Computed values

DFT (r2SCAN) gives MgSn2Br6 [P-31m] a V/N of 31.6 Å³/atom.

SevenNet-l3i5 (machine-learned potential) gives K4HfZrF12 [C2] a V/N of 15.1 Å³/atom.

MACE-MPA-0 (machine-learned potential) gives PtPdCo2SiGe3 [Pm] a V/N of 14.5 Å³/atom.

PW91 gives Al4AsPSb2 [Pm] a V/N of 25.8 Å³/atom.

AM05 gives InPbI3 [Cmcm] a V/N of 40.8 Å³/atom.

rVV10 predicts that GaAsP2Se6 [R3] has a V/N of 26.2 Å³/atom.

DFT (PBE) predicts that HfTa2Mo2WC6 [Pm] has a V/N of 11.0 Å³/atom.

PET-OMat-S (machine-learned potential) predicts that RuRh2PtAl4 [P4mm] has a V/N of 13.8 Å³/atom.

DFT (PBE) predicts that HfZrV2H8 [R-3m] has a V/N of 7.8 Å³/atom.

DFT (PBE) gives PdSeS [P21/c] (remark: doubtful: it relaxed to a cell whose proportions differ from the given one's by over 8%) a V/N of 23.1 Å³/atom.

DFT (PBEsol) gives pyrophanite (manganese metatitanate) (remark: not the ground state) a V/N of 10.5 Å³/atom. Experimentally, it has a volume of 10.89 Å³/atom (diffraction).

GFN1-xTB (tight binding) gives wurtzite AlP [P63mc] a V/N of 21.5 Å³/atom.

MACE-MPA-0 (machine-learned potential) gives Ba3Al3Si2Ge [R32] a V/N of 27.7 Å³/atom.

PET-MAD-S 1.6 (machine-learned potential) gives Cs2HfCl6 [Fm-3m] a V/N of 31.8 Å³/atom.

PET-OMAD-S (machine-learned potential) gives CsRbMg2Cl6 [P-6m2] a V/N of 26.9 Å³/atom.

DFT (PBEsol) predicts that Ga2Al2Se3S3 [Cm] has a V/N of 20.4 Å³/atom.

DFT (r2SCAN) gives SnSi4 [C2/m] a V/N of 22.7 Å³/atom.

PET-OMat-S (machine-learned potential) gives CoAg [P-6m2] a V/N of 14.6 Å³/atom.

DFT (PBE) predicts that HfZrTi2O8 [C222] has a V/N of 13.0 Å³/atom.

DFT (PBEsol) gives GaAlAsSb [Pmm2] a V/N of 25.8 Å³/atom.

PBE+D3(BJ) predicts that HfTiV2Zn12 [I4/mmm] has a V/N of 14.2 Å³/atom.

DFT (PBEsol) predicts that Zr2SnGeO8 [Immm] has a V/N of 11.8 Å³/atom.

MACE-MPA-0 (machine-learned potential) gives cubic calcium metastannate a V/N of 13.5 Å³/atom. In experiments on it, the volume is 12.28 Å³/atom (diffraction).

PET-MAD-S 1.6 (machine-learned potential) gives 2H-indium monoarsenide a V/N of 28.4 Å³/atom. In experiments on InAs (F-43m), the volume is 27.79 Å³/atom (diffraction).